Calculated properties

zircon-type LuPO4 in I41/amd (+3% uniaxial strain along [001], other dimensions held) was studied in DFT-HSE06, where its calculated band gap Eg equals 7.69 eV. When unstrained LuPO4 (I41/amd) is measured, the optical gap is 8.6 eV (host exciton creation energy).